First-principles data

According to r2SCAN+rVV10, VLa$_2$Te$_4$ (space group C2/m) has a V/N of 30.3 Å³/atom.
According to r²SCAN, GaMnAs$_2$ (space group I$\bar{4}$2d) has a V/N of 23.1 Å³/atom.
At the r2SCAN+U level, Fe$_{10}$BiO$_{16}$ (space group C2/m) shows a V/N of 11.7 Å³/atom.
According to r²SCAN, RhCo$_2$Fe$_2$ (space group R$\bar{3}$m) has a V/N of 12.1 Å³/atom.
According to r²SCAN, Cu2PdGeO5 (space group P2/m) has a V/N of 10.7 Å³/atom.
At the r2SCAN+rVV10 level, PtBiS$_3$ (space group C2/m) shows a V/N of 23.8 Å³/atom.
When CsAu (Pm-3m) is measured, the volume is 38.71 Å³/atom (diffraction). At the r²SCAN level, CsAu (cesium auride) (space group Fm$\bar{3}$m) shows a V/N of 48.0 Å³/atom.
At the r2SCAN+rVV10 level, WMg$_2$Se$_5$ (space group P1) shows a V/N of 22.0 Å³/atom.
At the r2SCAN+U level, ordered CoIn$_{0.5}$Al$_{0.5}$O$_3$ (space group P$\bar{1}$) shows a V/N of 10.9 Å³/atom.
According to r2SCAN+rVV10, Bi2SiSe5 (space group P21/c) has a V/N of 29.0 Å³/atom.
At the r2SCAN+rVV10 level, CrMnZnTe$_3$ (space group P4mm) shows a V/N of 27.5 Å³/atom.
At the r2SCAN+rVV10 level, CuMgMnPtSe4 (space group P3m1) shows a V/N of 19.1 Å³/atom.
At the vdW-DF3-opt2 level, BiB$_4$N$_4$ (space group P2$_1$/c) shows a V/N of 12.1 Å³/atom.
At the r²SCAN level, Re$_3$Ge (space group R$\bar{3}$c) shows a V/N of 15.2 Å³/atom.
According to r2SCAN+rVV10, HgGa2S2 (space group P-3m1) has a V/N of 22.4 Å³/atom.
At the r²SCAN level, Mn$_2$RaN$_2$ (space group Pnma) shows a V/N of 15.6 Å³/atom.
At the PBEsol level, Ti3VB4 (space group Pm) shows a V/N of 10.0 Å³/atom.
According to r2SCAN+rVV10, GeSb$_2$S$_7$ (space group P6$_3$cm) has a V/N of 26.4 Å³/atom.
At the r2SCAN+U+rVV10 level, Pb3TiO4 (space group Pm) shows a V/N of 17.4 Å³/atom.
According to r²SCAN, BaCr2Te4 (space group P-1) has a V/N of 32.8 Å³/atom.
According to r2SCAN+rVV10, ZrRh$_2$S$_5$ (space group R$\bar{3}$c) has a V/N of 18.5 Å³/atom.
At the r2SCAN+rVV10 level, Be$_7$Mg$_5$As$_8$ (space group C2/m) shows a V/N of 16.4 Å³/atom.
At the r²SCAN level, Pt$_7$Pd$_6$CoFe$_4$ (space group Pmm2) shows a V/N of 14.4 Å³/atom.
At the r2SCAN+rVV10 level, Zn$_2$S$_3$ (space group Pmn2$_1$) shows a V/N of 20.1 Å³/atom.